DFT results

According to optB86b-vdW, B2 NiAl has a lattice constant a of 2.877 Å. In experiments on NiAl (Pm-3m), a = 2.887 Å (B2).
At the G0W0@HSE06 level, rhombohedral CsGeBr$_{3}$ (after r2SCAN+rVV10 structural relaxation) shows a calculated band gap of 2.36 eV.
According to B3LYP, LiZnP in #216 (structure from r2SCAN relaxation) has a calculated band gap of 2.52 eV. In the lab, LiZnP (F-43m) shows a band gap of 2.04 eV (direct).
At the LDA level, double perovskite La$_{2}$MgTiO$_{6}$ shows a lattice constant a of 5.480 Å, a lattice constant b of 5.507 Å, a lattice constant c of 9.479 Å and a cell angle β of 125.22 degrees. Experimentally, it has a = 5.564 Å (powder XRD, on the paper's own axes).
At the PBE+D3 level, Heusler Mn$_{2}$VGa shows a magnetic moment of 0.49 μB/atom. In the lab, it shows a saturation moment per atom of 0.415 μB (L2_1).
According to PBE0, tetragonal BiOI (after r2SCAN+rVV10 structural relaxation) has a calculated least direct gap of 3.29 eV. As measured, it has a smallest direct gap of 1.94 eV (298 K, optical absorption).
According to PBE0, Be$_{2}$SiO$_{4}$ in #148 (remark: of the electrons alone, at long wavelengths) has a refractive index of 1.64 and a birefringence of 0.0156. Measurements on it find a refractive index of 1.654 (phenacite, at 589 nm, single listed index) and a size of the birefringence of 0.016 (phenakite, single crystal, at 589 nm).
According to BEEF-vdW, GdSi in #62 has a lattice constant a of 8.044 Å, a lattice constant b of 3.869 Å and a lattice constant c of 5.774 Å. In experiments on it, a = 7.973, b = 3.858, c = 5.753 Å (diffraction, on the paper's own axes).
At the revPBE+D3 level, KIO$_{4}$ in #88 shows an electronic permittivity of 2.68.
According to optB86b-vdW, hercynite (FeAl$_{2}$O$_{4}$) has an elastic constant C33 of 238 GPa, an elastic constant C44 of 106 GPa and an elastic constant C66 of 106 GPa. Experimentally, it has a C44 of 133.5 GPa (single crystal, MHz ultrasonics).
According to HSE06+D3, Ba$_{3}$Gd$_{2}$P$_{4}$S$_{16}$ in #60 has a spin moment of Gd of 6.99 μB.
At the GGA-PBE level, Zr$_{3}$Al in #221 shows an isotropic shear modulus of 55.4 GPa, an isotropic Young's modulus of 140 GPa, an isotropic Poisson's ratio of 0.266, an elastic constant C11 of 148 GPa, an elastic constant C12 of 76.1 GPa and an elastic constant C13 of 76.1 GPa. Measurements on it find a Young's modulus of 135 GPa (L1_2).
At the r²SCAN level, Nowotny–Juza LiCdP shows a calculated least direct gap of 1.07 eV. Experiment gives it a band gap of 1.3 eV (half-Heusler).
At the BEEF-vdW level, aluminum chloride (AlCl3) in #12 shows a formation energy of -1.64 eV/atom. In the lab, it shows a formation enthalpy of -704.3 kJ/mol (298.15 K, evaluated thermochemical table).
At the AM05 level, hexagonal Laves phase NbFe$_{2}$ shows a volume of 12.3 Å³/atom.
According to GGA-PBE, Ag$_{8}$GeS$_{6}$ in #33 (remark: it relaxed far from the starting structure) has a volume of 20.9 Å³/atom. When it is measured, the volume is 19.99 Å³/atom (diffraction).